Benchmark for double perovskite NaNd2IrO6

### Volume
| source | value | notes |
|---|---|---|
| r2SCAN | 12.94 Å³/atom | calculated |
| lab | 12.90 Å³/atom | diffraction |